DFT results

* AlSbTeZn (R3m): r2SCAN+rVV10 volume 28.7 Å³ per atom
* FeO₄P-II: r2SCAN+U volume 10.8 Å³ per atom [experiment: FeO4P (P3121): volume 13.94 Å³/atom (diffraction)]
* HfCu4Si2 (P42/mnm): DFT-r2SCAN volume 13.3 Å³ per atom
* lanthanum osmium boride La₂OsB₁₀ (Pbam): DFT-r2SCAN volume 11.0 Å³ per atom
* wadeite-type HfK₂O₉Si₃: DFT-r2SCAN volume 14.1 Å³ per atom
* Co-Rh compound CoRh₂ (Cm): DFT-r2SCAN volume 13.0 Å³ per atom
* CuEr₂O₁₄S₂Se₂ (P-1): r2SCAN+U volume 13.0 Å³ per atom
* barium strontium oxide Ba₃Sr₄O₇ (R-3m): DFT-r2SCAN volume 18.9 Å³ per atom
* Mg-In compound Mg₇In₅ (P4/mmm): DFT-r2SCAN volume 22.6 Å³ per atom
* iron germanide Fe₇Ge (P4/mmm): DFT-r2SCAN volume 12.1 Å³ per atom
* SrAl2Se4 (Fddd): DFT-r2SCAN volume 27.0 Å³ per atom
* Ge₂Pr₃Si₂ (Immm): DFT-r2SCAN volume 23.7 Å³ per atom
* zinc gallium aluminum telluride ZnGaAlTe₄ (I-4): DFT-r2SCAN volume 31.0 Å³ per atom
* AsSe₂ (C2): DFT-r2SCAN volume 28.9 Å³ per atom
* As₃Ga₄N (P-43m): DFT-r2SCAN volume 19.4 Å³ per atom
* chromium niobium oxide CrNb₃O₆ (P1): r2SCAN+U volume 11.1 Å³ per atom